Calculated properties

At the DFT-HSE06 level, As1 Se2 Tl1 in R-3m shows a calculated VBM–CBM gap of 0.43 eV.
In experiments on Cs2HgSe2 (Pbam), the optical gap is 3.0 eV (at an unstated temperature, by diffuse reflectance, on a powder). At the DFT-HSE06 level, Cs2HgSe2 in Pbam shows a calculated VBM–CBM gap of 2.85 eV.
At the DFT-HSE06 level, InAlI4 in I41/a shows a calculated VBM–CBM gap of 3.04 eV.
According to DFT-HSE06, Sb4Br3 in P-3 has a calculated VBM–CBM gap of 1.40 eV.
At the DFT-HSE06 level, Na$_2$CS$_3$ (sodium thiocarbonate) in C2/c shows a calculated VBM–CBM gap of 2.57 eV.
In experiments on NbP (I41md), the band gap is 0 eV (non-centrosymmetric tetragonal, metallic, no gap). At the r²SCAN+rVV10 level, NbP (niobium monophosphide) in I4$_1$md shows a calculated VBM–CBM gap of 0.00 eV.
At the DFT-HSE06 level, calcite-type ScBO3 in R-3c shows a calculated VBM–CBM gap of 6.34 eV.
According to DD-r²SCANH, ScAlCO in R-3m has a calculated VBM–CBM gap of 1.33 eV.